formula	symmetry	system	theory	volume [Å³ per atom]	expt.
F1 O2 Pd1	C2221	+3% isotropic strain within the (010) plane	PBEsol	12.0	-
MoPt3	P63/mmc	-	HSE06	15.0	-
Bi2 P1 Ti6	P-62m	-	r²SCAN	18.2	-
O2 Sr1 Zn1	R-3m	-	HSE06	19.0	O2 Sr1 Zn1 (Pnma): volume 13.90 Å³/atom (diffraction)
C10H10Fe	P21/c	at a pressure of 2 GPa	r2SCAN+D3(BJ)	7.9	-
La2NiCu	Fm-3m	-	SevenNet-0 (machine-learned potential)	22.9	-
Cu5 Nb1 Ru1 W1	Pmm2	-	r²SCAN	13.3	-
chalcopyrite CdGeAs2	-	+1.5% isotropic strain within the (110) plane	PET-OMat-S (machine-learned potential)	26.9	-
CdCr2Se4 spinel	-	-	PBEsol	21.8	volume 22.12 Å³/atom (diffraction)
Ge3Sn5	Fmm2	-	PET-MAD-S 1.6 (machine-learned potential)	30.6	-
C6H10Cl4N4Sn	P-1	at a pressure of 4 GPa	r2SCAN+D3(BJ)	11.1	-
gamma-Si3N4	Fd-3m	+1.5% biaxial strain in the (111) plane	r²SCAN	8.5	unstrained Si3N4 (P63/m): volume 10.40 Å³/atom (295 K, diffraction)